Calculated properties

Within r2SCAN, TmRuZn (Imma) (remark: 4f moments left out) is found to have a maximum on-site magnetic moment of 0.55 μB, a magnetic polarization J of 0.11 T, a magnitude of the spin polarization at the Fermi level of 9 % and a ferromagnetic stabilization energy relative to the lowest competing magnetic order of 8 meV per magnetic atom.
Sr2CuO3 (Immm) was studied in r²SCAN+U, where its maximum on-site magnetic moment equals 0.53 μB, its magnetic polarization J equals 0.00 T and its ferromagnetic stabilization energy relative to the lowest competing magnetic order equals -175 meV per magnetic atom. In experiments on Sr2CuO3 (Immm), the ordered moment is 0.06 μB (orthorhombic chain cuprate, single crystal, for Cu, muon spin rotation and neutron diffraction).
Pd was studied in r²SCAN+rVV10, where its maximum on-site magnetic moment equals 0.44 μB, its magnetic polarization J equals 0.33 T, its magnitude of the spin polarization at the Fermi level equals 77 % and its ferromagnetic stabilization energy relative to the lowest competing magnetic order equals 11 meV per magnetic atom.
Co8Ni23In (P4/mmm) was studied in r2SCAN (remark: the magnetic order is undecided), where its maximum on-site magnetic moment equals 2.10 μB, its magnetic polarization J equals 1.06 T, its magnitude of the spin polarization at the Fermi level equals 78 % and its ferromagnetic stabilization energy relative to the lowest competing magnetic order equals 64 meV per magnetic atom.